Calculated properties

With PET-OMAD-S (machine-learned potential), we obtain for BaHN (I4mm) a cell volume per atom of 17 A^3/atom. With PET-OMat-S (machine-learned potential), we obtain for TiNbGeC (P-6m2) a cell volume per atom of 14 A^3/atom. With r²SCAN, we obtain for L12 Fe3Pt (Pm-3m) a cell volume per atom of 13 A^3/atom. Measurements on Fe3Pt (Pm-3m) find a volume of 14.49 Å³/atom (diffraction). Calculations on SrMg₆InGa (P4mm) with PET-OMat-S (machine-learned potential) yield a cell volume per atom of 25 A^3/atom. With SOGGA11, we obtain for ZrAg₅ (P-62m) a cell volume per atom of 19 A^3/atom. Calculations on rock-salt PbSe (Fm-3m) (-0.5% biaxial strain in the (110) plane) with r²SCAN+rVV10 yield a cell volume per atom of 29 A^3/atom. Experiment gives unstrained PbSe (Fm-3m) a volume of 28.71 Å³/atom (diffraction). Calculations on Ca₂PdZnP₂ (P-6m2) with MS1 yield a cell volume per atom of 20 A^3/atom. Calculations on BaZrF₆ (Cmme) with r²SCAN yield a cell volume per atom of 15 A^3/atom. Measurements on it find a volume of 15.02 Å³/atom (293 K, diffraction). With GAM, we obtain for BaCaNi (P2₁/m) (uniaxially strained by +1% along [100]) a cell volume per atom of 36 A^3/atom. Calculations on CaZnSi (Cmcm) with PET-OMat-S (machine-learned potential) yield a cell volume per atom of 21 A^3/atom. Calculations on Ru₂CuAl₃ (Cmmm) (under 5 GPa pressure) with r²SCAN yield a cell volume per atom of 13 A^3/atom. Calculations on Hf₃SnO₈ (I-42m) with r²SCAN yield a cell volume per atom of 11 A^3/atom. With PET-MAD-S 1.6 (machine-learned potential), we obtain for cubic RbCaBr₃ a cell volume per atom of 37 A^3/atom. With HSE06+D3, we obtain for ICl₃ (P-1) a cell volume per atom of 34 A^3/atom. In experiments on it, the volume is 30.47 Å³/atom (diffraction). Calculations on LiAgGa₂Te₄ (I-4) with r²SCAN+SOC yield a cell volume per atom of 30 A^3/atom. With HSEsol, we obtain for Pt3Cu2 (R-3m) (at 16 GPa) a cell volume per atom of 13 A^3/atom. Calculations on BeMg₄SSe₄ (R3m) with r²SCAN+D4+SOC yield a cell volume per atom of 23 A^3/atom. With optB88-vdW, we obtain for Cs₂KLaCl₆ (Fm-3m) a cell volume per atom of 37 A^3/atom. Calculations on ZnCd₃STe₃ (P3m1) with r²SCAN yield a cell volume per atom of 31 A^3/atom. Calculations on Ba₂AlNbO₆ (Fm-3m) with optPBE-vdW yield a cell volume per atom of 13 A^3/atom. With GGA-PBEsol, we obtain for In₃O₂ (R-3m) a cell volume per atom of 18 A^3/atom. Calculations on K₄PdPtS₄ (Cm) with r²SCAN yield a cell volume per atom of 25 A^3/atom. With GGA-PBEsol, we obtain for AgCu₂Al (I-4m2) a cell volume per atom of 13 A^3/atom. Calculations on BaAgBr₃ (C2/m) with r²SCAN yield a cell volume per atom of 34 A^3/atom.